tetragonal Hf₂MgNi₉ (space group P4/mmm), ε_biax = +0.8% in the (001) plane | r2SCAN meta-GGA | cell parameter a: 3.698 angstrom | lattice parameter c: 10.83 angstrom | crystal density: 10.20 g/cm3 | average nearest-neighbor distance ⟨dNN⟩: 2.568 angstrom | minimum distance from Ni to its nearest neighbors: 2.545 angstrom | maximum distance from Ni to its first-shell neighbors: 2.624 angstrom
orthorhombic AgAl₂LiSe₈Sn₂ (space group Imm2), under uniaxial strain of +1.5% in the [001] direction | r2SCAN meta-GGA | cell parameter a: 7.603 angstrom | lattice parameter b: 7.867 angstrom | lattice parameter c: 11.11 angstrom | crystal density: 5.188 g/cm3 | average nearest-neighbor distance ⟨dNN⟩: 2.584 angstrom | minimum distance from Ag to its nearest neighbors: 2.555 angstrom
orthorhombic Cu₄HfSi₄Ti₂ (space group Imm2) | r2SCAN meta-GGA | cell parameter a: 3.832 angstrom | lattice parameter b: 6.281 angstrom | lattice parameter c: 12.70 angstrom | crystal density: 6.963 g/cm3 | average nearest-neighbor distance ⟨dNN⟩: 2.416 angstrom | minimum distance from Cu to its nearest neighbors: 2.267 angstrom
rhombohedral Bi₄Se₃Te₃ (space group R3m), under uniaxial strain of +2.4% in the [112̄0] direction | HSE06+D3 | cell parameter a: 4.254 angstrom | lattice parameter c: 60.10 angstrom | crystal density: 7.590 g/cm3 | average nearest-neighbor distance ⟨dNN⟩: 2.997 angstrom | minimum distance from Bi to its nearest neighbors: 2.855 angstrom | maximum distance from Bi to its first-shell neighbors: 3.104 angstrom
tetragonal Al₃Cr₄Hf (space group P4/mmm) | DFT (PBEsol) | cell parameter a: 3.068 angstrom | lattice parameter c: 12.21 angstrom | crystal density: 6.755 g/cm3 | average nearest-neighbor distance ⟨dNN⟩: 2.634 angstrom
C49 Si₂Zr, ε_biax = -1% in the (010) plane | r2SCAN meta-GGA | cell parameter a: 3.651 angstrom | lattice parameter b: 14.99 angstrom | lattice parameter c: 3.628 angstrom | crystal density: 4.931 g/cm3 | average nearest-neighbor distance ⟨dNN⟩: 2.551 angstrom | minimum distance from Si to its nearest neighbors: 2.374 angstrom [experimental value: Si2Zr (Cmcm): a = 3.706, b = 14.735, c = 3.672 Å (diffraction, on the paper's own axes); unstrained Si2Zr (orthorhombic, Cmcm): density = 4.88 g/cm³]
orthorhombic Ag₅AuCu₂ (space group Pmm2) | r2SCAN meta-GGA | cell parameter a: 2.914 angstrom | lattice parameter b: 5.827 angstrom | lattice parameter c: 7.497 angstrom | crystal density: 11.26 g/cm3 | average nearest-neighbor distance ⟨dNN⟩: 2.724 angstrom
monoclinic Au₃La₂Pd₂ (space group C2/m) | r2SCAN meta-GGA | cell parameter a: 10.07 angstrom | lattice parameter b: 4.399 angstrom | lattice parameter c: 7.279 angstrom | crystal density: 11.83 g/cm3 | average nearest-neighbor distance ⟨dNN⟩: 2.866 angstrom | angle β between the conventional lattice vectors a and c: 109.7 degrees